Simulation summary

defect chalcopyrite cadmium indium telluride (I-4), r2SCAN+rVV10 optimized structure
functional: TASK
calculated E_g: 2.0 eV
lab value: band gap 1.27 eV (optical absorption)

scheelite-type lithium lutetium fluoride
functional: BEEF-vdW
calculated E_g: 7.7 eV
lab value: band gap 10.4 eV (scheelite, single crystal)

HgIn2Te4 (I-42m), on the r2SCAN+rVV10 structure
functional: DD-RSH-CAM with spin-orbit coupling
calculated E_g: 1.1 eV
lab value: band gap 0.9 eV (defect stannite, single crystal, 300 K, direct, E perpendicular to c, electroreflectance)

Ba2B6O9(OH)4 (P21)
functional: rVV10
calculated E_g: 5.1 eV

CeWO4Cl (Pc)
functional: B3LYP
calculated E_g: 3.4 eV

thallium vanadium sulfide (I-43m)
functional: r²SCAN
calculated E_g: 2.2 eV
lab value: optical gap 1.8 eV (optical transmittance edge)

marcasite-type osmium diantimonide
functional: AM05
calculated E_g: 0.3 eV
lab value: optical gap 0.21 eV (at 298 K, by diffuse reflectance)

lead sesquioxide (P21/c), r2SCAN-optimized structure
functional: HSE06
calculated E_g: 2.0 eV

monoclinic hafnium oxide
functional: r2SCAN+D3
calculated E_g: 4.6 eV
lab value: band gap 5.9 eV

CdI2-type cobalt(II) bromide, structure optimized with r2SCAN+rVV10+U
functional: G0W0@r2SCAN
calculated E_g: 2.9 eV
lab value: CoBr2 (P-3m1): band gap 3.0 eV (film, 1 layer, scanning tunnelling spectroscopy)

magnesium thiogallate (C2/c)
functional: GGA-PBEsol
calculated E_g: 2.0 eV

bixbyite lanthanum oxide
functional: B3LYP
calculated E_g: 5.3 eV
lab value: La2O3 (C-form, Ia-3): optical gap 5.6 eV (film, onset of strong absorption, UV absorption edge)

Cs2CdGe3Se8 (P212121)
functional: PBE0
calculated E_g: 3.3 eV
lab value: band gap 2.49 eV (orthorhombic)

orthorhombic iron ditelluride
functional: HSE06+D3
calculated E_g: 1.2 eV
lab value: band gap 0.92 eV (thermal gap)

gallium nitride, r2SCAN-optimized structure
functional: mTASK
calculated E_g: 2.9 eV
lab value: band gap 3.4 eV (wurtzite, optical)

Ca4GdO(BO3)3 (Cm)
functional: B3LYP
calculated E_g: 6.4 eV